Calculated properties

Q: What does TASK give for ordered Cd0.25Hg0.25Zn0.5Te [Cm] (-1% [100] uniaxial strain)?
A: The calculated band-gap energy is 1.32 eV.

In the lab, Ga0.25Al0.75N (alloy, wurtzite, P63mc) shows a band gap of 5.25 eV (film, 300 K, deep-UV photoluminescence).
Task: estimate the GW (G₀W₀@PBE) result for ordered Ga0.25Al0.75N [R3m].
Answer: calculated band-gap energy 4.07 eV

Task: estimate the PBEsol0 result for RbBe2F5 [C2] (+1.5% shear strain between [010] and [100]).
Answer: calculated band-gap energy 10.29 eV

Q: What does PBEsol+DMFT give for Cu3 V1 [I4/mmm] (using the VNi3 cell parameters)?
A: The calculated band-gap energy is 0.00 eV.

Task: estimate the HSEsol result for TiNiCuIn [F-43m].
Answer: calculated band-gap energy 0.00 eV

Task: estimate the r²SCAN result for Li4CaN2 [I41/amd].
Answer: calculated band-gap energy 1.77 eV

Task: estimate the r²SCAN result for Si2 V1 Zr2 [P4/mbm].
Answer: calculated band-gap energy 0.00 eV

Q: What does r2SCAN50 give for Be1 Se2 Zn1 [P-4m2]?
A: The calculated band-gap energy is 5.96 eV.

Task: estimate the HSE06 result for ordered HfSi1.5Ge2.5 [R3m].
Answer: calculated band-gap energy 0.58 eV

Q: What does HSE06 give for ordered Cd0.25Zn0.75Se0.5Te0.5 [Pm] (-3.6% biaxial strain in (010), no Poisson relaxation)?
A: The calculated band-gap energy is 1.64 eV.

Q: What does MN15 give for HfZrO4 [I41/a]?
A: The calculated band-gap energy is 7.73 eV.

Task: estimate the LDA result for CoPtSe4 [P2/m] (-3% uniaxial strain along [010]).
Answer: calculated band-gap energy 0.00 eV

Task: estimate the mTASK result for Cd3 Hg2 Mg1 Te6 [P3m1] (+2.4% [1-100] uniaxial strain).
Answer: calculated band-gap energy 0.75 eV

Q: What does HSE06 give for RbKAuAs [Ama2] (at 1.5 GPa)?
A: The calculated band-gap energy is 1.64 eV.

Task: estimate the HSE06 result for C2 In1 Sn1 Ti4 [P-6m2].
Answer: calculated band-gap energy 0.00 eV

Q: What does HSE06 give for O4 Pb1 Sr3 [Amm2]?
A: The calculated band-gap energy is 2.67 eV.

Task: estimate the HSE06+D3(BJ) result for As2 O1 S1 Se1 [P1].
Answer: calculated band-gap energy 1.27 eV

Task: estimate the BEEF-vdW result for CrN2 [P-6m2].
Answer: calculated band-gap energy 0.52 eV

Experiment gives Pt1 Te1 (R-3m) a band gap of 0 eV (a metal, no gap).
Q: What does r2SCAN+SOC give for Pt1 Te1 [R-3m]?
A: The calculated band-gap energy is 0.00 eV.

Task: estimate the DD-PBE0 result for AlSiCN [P3m1].
Answer: calculated band-gap energy 4.60 eV

Task: estimate the evGW0@PBEsol result for CaCd2ZnSe4 [R3m] (at 2 GPa).
Answer: calculated band-gap energy 1.84 eV

Task: estimate the r2SCANh result for Br5 Ca1 Cl1 Re1 [P1] (remark: not the ground state).
Answer: calculated band-gap energy 2.46 eV

Task: estimate the HSE06 result for cubic Laves phase TiCo2 (applied [001]–[110] shear of +5.4%).
Answer: calculated band-gap energy 0.00 eV

Task: estimate the vdW-DF-C09 result for Au2 Zn3 [R-3m] (using the Pd2Zn3 cell parameters).
Answer: calculated band-gap energy 0.00 eV

Q: What does DD-PBE0 give for Al2 In1 P1 Sb2 [Imm2]?
A: The calculated band-gap energy is 1.39 eV.

Task: estimate the optB88-vdW result for HfAuCu4 [F-43m] (+1% biaxial strain in the (001) plane).
Answer: calculated band-gap energy 0.00 eV

Q: What does DD-PBE0 give for La4 N2 S3 [C2/c] (+3% [010] uniaxial strain)?
A: The calculated band-gap energy is 2.75 eV.

Experimentally, Li2MgSnSe4 (orthorhombic diamond-like, Pmn21) has a band gap of 2.62 eV (powder, 300 K, UV-vis-NIR diffuse reflectance).
Q: What does SCAN0 give for Li2MgSnSe4 [P2/m]?
A: The calculated band-gap energy is 1.45 eV.

Q: What does rSCAN give for PdNiTe4 [P2/m] (+4.5% shear strain between [001] and [010])?
A: The calculated band-gap energy is 0.00 eV.

Task: estimate the r2SCAN-L result for LaAuZn2Ge [Imm2].
Answer: calculated band-gap energy 0.00 eV

When LiRh (P-6m2) is measured, the band gap is 0 eV (a metal, no gap).
Q: What does HISS give for LiRh [P-6m2]?
A: The calculated band-gap energy is 0.00 eV.

Q: What does DD-RSH-CAM give for Al3 As2 Bi1 [Imm2]?
A: The calculated band-gap energy is 1.21 eV.